Simulation summary

formula  symmetry  system  theory  remark  electron affinity [eV]  observed
Cd₄BeSe₂Te₃  Cm, monoclinic  (010) surface plane, 8.7 Å thick  r²SCAN  -  3.77  -
ordered Cd₀.₅Zn₀.₅Te  P3m1, trigonal  (112̄0) surface plane, 4.5 Å thick  HSE06  -  2.95  -
La₂BaCl₈  C2/m, monoclinic  (100) surface plane, 12.6 Å thick  PBE+D3(BJ)  -  3.34  -
ordered Mg₀.₅Zn₀.₅O  Pmc2₁, orthorhombic  (010) surface plane, 5.6 Å thick  revPBE+D3(BJ)  -  3.15  -
α-MgCl2  R-3m  sheet, 3 layers  HSE06@PBE  -  1.91  -
MgGeN₂  P3m1, trigonal  (112̄0) surface plane, 6.5 Å thick  PBE+D3  -  4.08  -
LuLaO₃  P3m1, trigonal  (112̄0) surface plane, 5.6 Å thick  PBEsol  -  1.46  -
BiSnSbTe₄  R3m, rhombohedral  atomically thin sheet, 2-layer  rev-vdW-DF2  doubtful  4.60  -
2H-SiC  P6₃mc, hexagonal  (112̄0) surface plane, 9.3-Å-thick slab passivated with hydrogen  PBEsol  -  2.35  -
Sr3AlN3  P63/m  (0001) surface, 5.3 Å film  PBEsol  -  2.52  -
GaAlSbBi  -  (112̄0) slab, thickness: approx. 9 Å, indexing: ordered cell, substitution: As for outermost Bi  HSE06@PBE  -  3.79  -
tungstenite (WS₂)  P6₃/mmc, hexagonal  atomically thin sheet, 2-layer  r2SCAN+rVV10  -  3.96  WS2 (R3m): electron affinity 3.62 eV (film, 1 layer, inverse photoemission with UPS)
zinc blende SnC  -  (110) surface plane, 3.6-Å-thick slab passivated with hydrogen  HSE06+D3(BJ)  -  1.57  -
3C-AlN  -  (110) surface plane, 20.1 Å thick  PBEsol  -  3.06  AlN (phase not stated): electron affinity 1.9 eV (clean surface, approximate)
GaAlNP  P3m1  (11-20) surface, 8.7 Å film  PBE+D3  -  4.13  -
Janus PtSSe  -  atomically thin sheet, layer number N = 1  LDA  doubtful  5.02  -
Cu2O  Pn-3m  (111) surface, 4.9 Å film  PBEsol  -  4.44  Cu2O (cuprite, Pn-3m): electron affinity 3.2 eV
InGaSe2  Cm  sheet, 2 layers  r2SCAN+D3(BJ)  doubtful  3.71  -
cubic double perovskite NbYBa₂O₆  -  (110) surface plane, 11.9 Å thick  WC  -  2.18  -
Sc2Ge2Se5  P-3m1  sheet, 2 layers  rVV10  -  5.06  -
α-CsCl  Pm3̄m, cubic  (110) surface plane, 14.4 Å thick  PBEsol  -  0.95  -
Zn₃CdMgSe₅  Imm2, orthorhombic  (100) surface plane, 6.1 Å thick  HSEsol  -  3.65  -
hexagonal CdTe  -  (101̄0) surface plane, 16.1 Å thick  PBE  -  4.22  CdTe (cubic, F-43m): electron affinity 4.28 eV
B1 SrO  -  (110) surface plane, 9.0 Å thick  LDA  -  1.67  SrO (Fm-3m): electron affinity 1 eV